First-principles data

GW (G0W0 from PBE) predicts that Li7Ag2N3 (R-3m, rhombohedral) has a calculated band gap of 0.88 eV.
MACE-MPA-0+D3(BJ) (machine-learned potential) predicts that a neutral sulfur vacancy (site 2 of 5) in Hf3ZrS5Se3 (Pm, monoclinic) (24-atom simulation cell, with respect to the elemental phases) has a defect formation enthalpy ΔHf of 3.88 eV.
DFT-PBEsol predicts that a (101)-oriented Hf2Ga surface (I4/mcm, tetragonal) (d_slab = 6.2 Å) has an electron work function of 3.86 eV.
r2SCAN+rVV10 predicts that GeSb2Se4 (R3m, rhombohedral) (remark: doubtful: it includes the strain energy of another functional's geometry) has an enthalpy of formation of -0.23 eV/atom.
DFT-PBEsol gives TlSbPBr (R3m, rhombohedral) a lattice parameter along the a axis of 3.972 Å, a lattice constant c of 24.10 Å, a theoretical density of 6.610 g/cm3, an average nearest-neighbor distance of 2.876 Å and a minimum distance between any two atoms of 2.662 Å.
DFT-PBE predicts that LuAuGe (P6_3mc, hexagonal) (remark: doubtful: it includes the strain energy of another functional's geometry) has an enthalpy of formation of -0.69 eV/atom.
SevenNet-0 (machine-learned potential) predicts that a (100)-oriented Co2ZrSi2 surface (I4/mmm, tetragonal) (d_slab = 5.6 Å) has a specific surface energy of 2.19 J m⁻².
DFT (LDA) gives a bismuth-on-silicon substitution in CdSnSi2O7 (C2, monoclinic) (1 of 6 replaced) a net spin magnetization integrated over the cell of 0.926 μ_B and a largest atomic spin magnetic moment of 0.238 μ_B.
DFT-PBE gives Ta2Nb2MoWP6 (Amm2, orthorhombic) (remark: doubtful: it includes the strain energy of another functional's geometry) a ΔE_mix vs. Amm2 TaNbMoP3 and Amm2 TaNbWP3 of -0.351 meV per atom.
DFT-PBEsol gives Ge3Si3C2 (P3m1, trigonal) a density of states N(E) averaged over approximately EF ± 0.4 eV of 0.155 states/eV per atom.
AM05 predicts that a (100)-oriented YAlSi surface (Cmcm, orthorhombic) (d_slab = 8.0 Å) (remark: doubtful: it includes the strain energy of another functional's geometry) has a specific surface energy of 1.47 J m⁻².
Measurements on bulk C (Fd-3m) find a smallest direct gap of 7.3 eV (ultraviolet reflectance with Kramers-Kronig analysis). HSE06@PBE gives the (110) surface of cubic diamond (C) (3.8 Å layer with hydrogen surface passivation) a calculated smallest direct gap of 3.581 eV.
PW91 predicts that CsCrAsPTe7 (P1, triclinic) (remark: doubtful: the gap is so narrow that the bands may be inverted) has a CBM effective mass of 0.33 m₀.
DFT-PBE predicts that a neutral In-on-Te antisite (next to 2 Bi and 1 In) in a sheet of BiIn2SbTe6 (20-atom cell) (remark: doubtful) has an electron work function of 4.15 eV.
DFT (LDA) gives a 2D slab of FePTe3 (R-3, rhombohedral) (1-layer slab) (remark: doubtful: it includes the strain energy of another functional's geometry) an enthalpy of formation of 0.01 eV/atom.
LDA+U predicts that a (100)-oriented Na2LiCo3O6 surface (C2/m, monoclinic) (d_slab = 12.6 Å) has a CBM depth below vacuum of 2.61 eV.
DFT (LDA) predicts that a (11-20) film of InGaSb2 (about 9 Å thick, with P for the outermost Sb) has a valence band maximum below the vacuum level of 5.09 eV.
PW91 predicts that a (100)-oriented LaCuOSe surface (P4/nmm, tetragonal) (d_slab = 8.0 Å) (remark: doubtful: it includes the strain energy of another functional's geometry) has a specific surface energy of 0.66 J m⁻².
Measurements on ZnTe (F-43m) find an ionisation energy of 5.79 eV. DFT (LDA) predicts that a (11-20)-oriented wurtzite ZnTe surface (P6_3mc, hexagonal) (d_slab = 6.5 Å) has a valence band maximum below the vacuum level of 5.71 eV.
DFT-PBEsol gives a (11-20)-oriented R8 Sn surface (R-3, rhombohedral) (7.0 Å layer with hydrogen surface passivation) a CBM depth below vacuum of 4.00 eV.
RPBE+D3 predicts that a tin-on-antimony substitution in K3SbSe4 (R3c, rhombohedral) (1 of 4 replaced) (remark: doubtful: the moment doesn't fit the electron count, so bands are partly filled on this k-mesh) has a net spin magnetization integrated over the cell of 0.796 μ_B and a largest atomic spin magnetic moment of 0.128 μ_B.
DFT-PBEsol predicts that a (100)-oriented TaMnSi4 surface (C2/m, monoclinic) (d_slab = 7.8 Å) has a net magnetization of 0.24 Bohr magnetons per atom.
In experiments on BN (cubic, F-43m), the electron affinity is -0.3 eV. hybrid DFT (HSE06) predicts that a sheet of r-BN (R3m) (4 layers) (remark: doubtful) has a CBM depth below vacuum of 0.91 eV.
DFT-PBE predicts that a 2D slab of ZrSn3Se8 has an enthalpy of formation of -0.55 eV/atom.
DFT-PBEsol gives a lead-on-aluminum substitution in C15 CaAl2 (Fd-3m, cubic) (1 of 16 replaced) a density of states N(E) averaged over approximately EF ± 0.4 eV of 0.490 states/eV per atom.
BLYP predicts that a (110)-oriented HfPtS2Se2 surface (Imm2, orthorhombic) (d_slab = 5.3 Å) (remark: doubtful: it includes the strain energy of another functional's geometry) has a specific surface energy of 0.28 J m⁻².
DFT (r2SCAN) predicts that a (11-20) thin film of ThPb (approximately 9 Å thick, with In on the outermost Pb sites) has a calculated band gap of 0.00 eV.
Measurements on BaSi (Cmcm) find a volume of 30.97 Å³/atom (diffraction). SevenNet-0 (machine-learned potential) predicts that BaSi (Cmcm, orthorhombic) has a cell volume per atom of 31.8 Å^3/atom.
DFT (LDA) predicts that a (100) thin film of InGaAlAs3 (film thickness ca. 8 Å, Miller indices {100} in the underlying tetragonal lattice, Sb substitution at the outermost As positions) has a valence band maximum below the vacuum level of 4.46 eV.
MS2 gives NiCuAl (P3m1, trigonal) a density of states N(E) averaged over approximately EF ± 0.4 eV of 0.587 states/eV per atom.
DFT (LDA) predicts that the (110) surface of zinc-blende AlP (F-43m) (9.7 Å film) has a specific surface energy of 1.09 J m⁻².
DFT-PBEsol predicts that a sheet of H2MnO2 has an average in-plane Young's modulus Y2D of 45.36 N/m and a largest atomic spin magnetic moment of 4.147 μ_B.